BaSrTa2O6 (space group P4/mmm) was studied in vdW-DF2, where its volume equals 14.4 Å^3/atom.
Within HSE, In2SnTeO8 (space group Cmmm) is found to have a volume of 12.3 Å^3/atom.
TaVSi2As2 (space group P4mm) was studied in HSE, where its volume equals 15.0 Å^3/atom.
BClBrI (space group P21/m) (at 3 GPa) was studied in r2SCAN+D3(BJ), where its volume equals 26.2 Å^3/atom.
Within PET-OMat-S (machine-learned potential), CrRh5 (space group Cmmm) is found to have a volume of 13.7 Å^3/atom.
Z-phase TaCrN (space group P4/nmm) was studied in SCAN, where its volume equals 10.9 Å^3/atom.
cesium hexachloroantimonate (space group R-3) (-1.2% biaxial strain in the (0001) plane) was studied in WC, where its volume equals 29.9 Å^3/atom.
Experimentally, LuCuSi (P63/mmc) has a volume of 17.33 Å³/atom (diffraction). Within MS0, LuCuSi (space group P63mc) is found to have a volume of 16.7 Å^3/atom.
Within GGA-PBEsol, W2Nb (space group Cmcm) (+1.2% biaxial strain in the (100) plane) is found to have a volume of 16.5 Å^3/atom.
Within N12, CaAlSi (space group P4/nmm) is found to have a volume of 19.9 Å^3/atom.
TiMo7 (space group P4/mmm) was studied in SevenNet-0 (machine-learned potential), where its volume equals 15.9 Å^3/atom.
In5P4As (space group Imm2) was studied in LDA, where its volume equals 25.1 Å^3/atom.